First-principles data

| Compound | Space group | Case | Method | Work function [eV] | experimental value |
|---|---|---|---|---|---|
| AuBe | P213 | (110) face, AuBe termination above Au | r²SCAN | 4.8 | - |
| Pd5AlGe | P4/mmm | (100) surface, ending in Pd2Al over Pd3Ge | r²SCAN | 4.5 | - |
| Mn5Si3-type Y5Si3 | - | (10-10) face, Y termination above Y and Si | r²SCAN | 2.9 | Y5Si3 (P63/mcm): work function = 3.5 eV |
| Tl | Im-3m | (100) surface, ending in half a plane of Tl over Tl | r²SCAN | 3.5 | Tl (β, Im-3m): work function = 3.78 eV (polycrystal, 533 K, photoemission) |
| CaPdAl | Pbcm | (001) face, Al termination above CaPd | r²SCAN | 3.9 | - |
| rhombohedral B4C | R-3m | (0001) surface, ending in half a plane of C over 3 B | r²SCAN | 4.8 | - |
| MoSi2-type Ti2Zn | - | (001) face, Ti termination above Ti | r²SCAN | 3.6 | - |
| LaNiSi2 | Cmcm | (110) face, La termination above Si | r²SCAN | 2.7 | - |
| ZrPt3Al2 | P63/mmc | (0001) face, Pt termination above Al | r²SCAN | 4.5 | - |
| LaRu2Ge2 | I4/mmm | (101) face, Ge termination above Ru | r²SCAN | 4.5 | - |
| HfMnSi | Pnma | (001) face, Hf termination above Si | r²SCAN | 3.8 | - |
| TbAg2In | Fm-3m | (110) face, TbAg2In termination above TbAg2In | r²SCAN | 3.8 | - |
| WRu3 | Pmm2 | (001) face, Ru termination above W | r²SCAN | 4.8 | - |
| Ni5Ge3 | C2/c | (001) face, Ge termination above Ni | r²SCAN | 4.8 | - |
| Y3Ag2Al3 | Cmcm | (001) face, Y termination above Ag | r²SCAN | 3.2 | - |
| Heusler Fe2TiSn | Fm-3m | (100) surface, ending in half a plane of Fe over TiSn | r²SCAN | 3.9 | - |